HSE06 run on orthorhombic calcium titanate finished: calculated minimum vertical gap between the valence and conduction bands = 3.95 eV, crystal density = 4.08 g/cm3, E_compound − E_competing phases = -16 meV per atom [lab value: smallest direct gap = 3.5 eV (orthorhombic perovskite, Gamma-Gamma, approximate), density = 4.1 g/cm³ (293 K)]
HSE06 run on orthorhombic Na2 O7 Te2 (#74) finished: calculated minimum vertical gap between the valence and conduction bands = 2.71 eV
HSE06 run on tetragonal silver gallium telluride (#122) finished: calculated minimum vertical gap between the valence and conduction bands = 1.18 eV [lab value: band gap = 1.32 eV]
HSE06 run on MgAl2Te4 (I-4) finished: calculated minimum vertical gap between the valence and conduction bands = 2.98 eV
HSE06 run on trigonal Bi2 Sn2 Te5 (#164) finished: calculated minimum vertical gap between the valence and conduction bands = 0.70 eV
HSE06 run on monoclinic As3 Be2 Ge2 P1 (#5) finished: calculated minimum vertical gap between the valence and conduction bands = 1.71 eV, calculated fundamental gap including spin–orbit effects = 1.24 eV
HSE06 run on PdCrTiO6 (P42nm) finished: calculated minimum vertical gap between the valence and conduction bands = 1.95 eV, calculated fundamental gap including spin–orbit effects = 1.94 eV
HSE06 run on monoclinic O10 Sn3 Ti2 (#4) finished: calculated minimum vertical gap between the valence and conduction bands = 3.49 eV, crystal density = 5.95 g/cm3, E_compound − E_competing phases = 30 meV per atom
HSEsol run on tetragonal Au1 In1 Se2 (#121) finished: calculated minimum vertical gap between the valence and conduction bands = 2.68 eV, crystal density = 6.97 g/cm3, E_compound − E_competing phases = -11 meV per atom
HSE06+D3 run on monoclinic Ag2 Ga2 Se1 Te3 (#5) finished: calculated minimum vertical gap between the valence and conduction bands = 1.38 eV, calculated fundamental gap including spin–orbit effects = 1.21 eV, crystal density = 6.09 g/cm3, E_compound − E_competing phases = 11 meV per atom
HSE06 run on tetragonal B4 Ca5 O14 Se1 (#128) finished: calculated minimum vertical gap between the valence and conduction bands = 4.44 eV
HSE06 run on tetragonal ordered Ge0.25Si0.75 (#115) finished: calculated minimum vertical gap between the valence and conduction bands = 1.20 eV
HSE06 run on hexagonal BABF (#190) finished: calculated minimum vertical gap between the valence and conduction bands = 8.40 eV [lab value: optical gap = 7.52 eV (UV absorption edge)]
HSE06 run on half-Heusler ScPdSb finished: calculated minimum vertical gap between the valence and conduction bands = 1.44 eV
HSE06 run on monoclinic dipotassium imidodisulfate (#15) finished: calculated minimum vertical gap between the valence and conduction bands = 7.26 eV
HSE06 run on triclinic Bi2 Fe1 Ga1 O6 (#1) finished: calculated minimum vertical gap between the valence and conduction bands = 3.34 eV, crystal density = 7.87 g/cm3, E_compound − E_competing phases = 29 meV per atom
HSE06 run on RbInTe (Pnma) finished: calculated minimum vertical gap between the valence and conduction bands = 1.63 eV, calculated fundamental gap including spin–orbit effects = 1.28 eV
LAK run on LiZnP (F-43m) finished: calculated minimum vertical gap between the valence and conduction bands = 2.58 eV
HSE06 run on rhombohedral La2 Mg1 Ni1 O6 (#148) finished: calculated minimum vertical gap between the valence and conduction bands = 3.04 eV, crystal density = 6.71 g/cm3, E_compound − E_competing phases = 25 meV per atom
HSE06 run on monoclinic Be2 Mg1 Te3 (#9) finished: calculated minimum vertical gap between the valence and conduction bands = 3.13 eV
HSE06 run on monoclinic BGSe (#7) finished: calculated minimum vertical gap between the valence and conduction bands = 2.56 eV, crystal density = 4.92 g/cm3, E_compound − E_competing phases = 10 meV per atom [lab value: band gap = 2.64 eV]
HSE06 run on orthorhombic Mn1 S4 Y2 (#36) finished: calculated minimum vertical gap between the valence and conduction bands = 2.24 eV, calculated fundamental gap including spin–orbit effects = 2.06 eV
HSE06 run on tetragonal strontium nickel tungstate (#87) finished: calculated minimum vertical gap between the valence and conduction bands = 4.33 eV [lab value: band gap = 3.17 eV (powder, diffuse reflectance)]
HSE06 run on double perovskite Sr2DyRuO6 (remark: 4f levels left out) finished: calculated minimum vertical gap between the valence and conduction bands = 2.55 eV, calculated fundamental gap including spin–orbit effects = 2.37 eV
r2SCAN+U run on triclinic Mg8 O16 V5 (#1) finished: calculated minimum vertical gap between the valence and conduction bands = 0.73 eV
HSE06 run on triclinic Se12 Te17 (#1) finished: calculated minimum vertical gap between the valence and conduction bands = 1.03 eV
HSE06 run on triclinic F7 In1 Li4 (#2) finished: calculated minimum vertical gap between the valence and conduction bands = 7.63 eV, calculated fundamental gap including spin–orbit effects = 7.57 eV
HSE06 run on tetragonal barium copper sulfur fluoride (#129) finished: calculated minimum vertical gap between the valence and conduction bands = 2.76 eV [lab value: band gap = 3.2 eV (optical measurement)]
HSE06 run on wurtzite indium arsenide (#186) finished: calculated minimum vertical gap between the valence and conduction bands = 0.47 eV [lab value: InAs (wurtzite, P63mc): band gap = 0.48 eV (nanostructure, 10 K, polarized photocurrent spectroscopy)]
HSE06 run on orthorhombic Cl4 Mg1 Na2 (#55) finished: calculated minimum vertical gap between the valence and conduction bands = 6.51 eV
HSE06 run on rock-salt SrS (Fm-3m) finished: calculated minimum vertical gap between the valence and conduction bands = 3.96 eV [lab value: smallest direct gap = 4.83 eV (NaCl structure, 2 K, at X)]
HSE06 run on Sc2O2S (P63/mmc) finished: calculated minimum vertical gap between the valence and conduction bands = 3.79 eV